Calculations on cubic perovskite lanthanum aluminum oxide (-2.25% biaxial strain parallel to (001)) with PET-MAD-S 1.6 (machine-learned potential) yield a volume per atom of 10.5 Å³ per atom. Experiment gives unstrained LaAlO3 (Pm-3m) a volume of 11.11 Å³/atom (diffraction). Calculations on NbO2 (C2/m) with DFT (PBEsol) yield a volume per atom of 13.5 Å³ per atom. Experiment gives NbO2 (I41/a) a volume of 11.59 Å³/atom (diffraction). With SevenNet-0 (machine-learned potential), we obtain for Al2GeSiO7 (Cm) (+1% biaxial strain parallel to (001)) a volume per atom of 10.9 Å³ per atom. With SevenNet-l3i5+D3(BJ) (machine-learned potential), we obtain for CdF2 (P-3m1) a volume per atom of 13.6 Å³ per atom. When CdF2 (Fm-3m) is measured, the volume is 13.03 Å³/atom (diffraction). With PBE+D3(BJ), we obtain for ordered W0.75Mo0.25Se2 (Pmm2) a volume per atom of 19.8 Å³ per atom. With PET-OMAD-S (machine-learned potential), we obtain for Ca4BiAs (I4mm) a volume per atom of 29.2 Å³ per atom. With MACE-MPA-0 (machine-learned potential), we obtain for L12 LaPb3 a volume per atom of 30.5 Å³ per atom. As measured, it has a volume of 29.52 Å³/atom (diffraction). Calculations on CdZn2O3 (Imm2) (+1.5% biaxial strain parallel to (100)) with PET-OMAD-S (machine-learned potential) yield a volume per atom of 13.2 Å³ per atom. With DFT (PBEsol), we obtain for ScCo6InN2 (P4/mmm) a volume per atom of 10.9 Å³ per atom. Calculations on zirconium monocarbide (ZrC) (P63mc) with DFT (PBE) yield a volume per atom of 15.2 Å³ per atom. As measured, ZrC (Fm-3m) has a volume of 12.98 Å³/atom (298 K, diffraction). With PET-OMAD-S (machine-learned potential), we obtain for Hf2ZrTiO8 (Pmm2) (+1.5% strain applied along the [100] axis) a volume per atom of 13.3 Å³ per atom. With r2SCAN meta-GGA, we obtain for VMoN2 (P-3m1) a volume per atom of 9.3 Å³ per atom. Calculations on Ni2Sb3O7 (Cmc21) with PBE+U yield a volume per atom of 13.4 Å³ per atom. Calculations on Co2PtPd (P4/mmm) with DFT (PBE) yield a volume per atom of 13.4 Å³ per atom. Calculations on NiAg11Sn3Sb (Pm) (-3% biaxial strain in the (100) plane) with DFT (PBEsol) yield a volume per atom of 17.5 Å³ per atom. Calculations on trigonal Se (P3121) with SevenNet-l3i5 (machine-learned potential) (remark: doubtful: it relaxed to a cell whose proportions differ from the given one's by over 8%) yield a volume per atom of 34.8 Å³ per atom. In experiments on it, the volume is 27.26 Å³/atom (diffraction).